Calculated properties

Formula & Space group & Case & Theory & Remark & Result & measured \\
\hline
tetragonal CuCr$_2$S$_4$ & I4$_1$/amd & neutral copper vacancy, supercell size: 28 atoms, reference: pure elements & DFT (r2SCAN) & doubtful: it includes the strain energy of another functional's geometry & formation energy 1.62 eV & - \\
orthorhombic Sr$_3$P$_4$(0 1 0) & Fdd2 & 8.6 Å thick film & DFT (r2SCAN) & - & mean distance to the nearest neighbour 2.580 Å; distance between the film's outermost nuclei 7.073 Å; shortest distance between two atoms 2.218 Å & - \\
hexagonal Ba$_2$PtAuAs$_2$(11$\bar{2}$0) & P$\bar{6}$m2 & 6.6 Å thick film & vdW-DF-cx & - & work function 3.15 eV & - \\
CuI & P3m1 & sheet, 1 layer & PBE+D3 & - & cleavage energy 0.31 J/m² & - \\
trigonal MoP & P3m1 & sulfur-on-phosphorus substitution, (0001)-oriented, in-plane biaxial strain of -0.8%, 1 of 18 sites doped & DFT (PBE) & - & density of states within about 0.4 eV of the Fermi level 0.382 states/eV per atom & - \\
CsCl & - & (110) film, about 14 Å thick, with Br for the outermost Cl & DFT (PBE) & - & electron affinity 1.20 eV & - \\
trigonal Ni$_5$Te$_8$ & P$\bar{3}$m1 & - & DFT (PBE) & - & formation energy -0.22 eV per atom & - \\
tetragonal Zr$_2$Ga & I4/mcm & - & DFT (PBEsol) & - & volume 19.7 Å³ per atom & volume = 20.39 Å³/atom (diffraction) \\
rock-salt AgBr & Fm$\bar{3}$m & - & DFT (LDA) & - & calculated smallest direct gap 2.135 eV & AgBr (phase not stated): smallest direct gap = 4.44 eV (4.2 K, exciton peak plus binding energy, optical absorption) \\
tetragonal ordered Hf$_{1.5}$Ti$_{0.5}$CN & P4mm & - & r2SCAN+SOC & - & density of states within about 0.4 eV of the Fermi level 0.228 states/eV per atom & - \\
rhombohedral ordered Sn$_{0.375}$Ge$_{0.125}$Si$_{0.5}$C & R3m & - & DFT (PBEsol) & - & hole mass (harmonic mean over directions) 0.455 m_e; energy of mixing from SnSiC2 and GeSiC2 in the R3m structure 14.98 meV/atom & - \\
monoclinic ordered Cd$_{0.8}$Zn$_{0.2}$Se & Cm & - & DFT (PBEsol) & - & formation energy -0.58 eV per atom & - \\
orthorhombic CdInGaSe$_4$ & P222 & - & DFT (PBEsol) & - & volume 26.9 Å³ per atom & - \\
hexagonal close-packed Rh(11$\bar{2}$0) & - & 8.2 Å thick film & DFT (PBEsol) & - & work function 4.67 eV & Rh (Fm-3m): work function = 4.72 eV (thermionic) \\
rhombohedral ordered In$_{0.5}$Ga$_{0.5}$Se & R3m & - & PBE+D3(BJ) & - & calculated band gap 0.32 eV & - \\
TiTaSi4 & Amm2 & (010) surface, 3.6 Å film & DFT (PBE) & - & work function 4.67 eV & - \\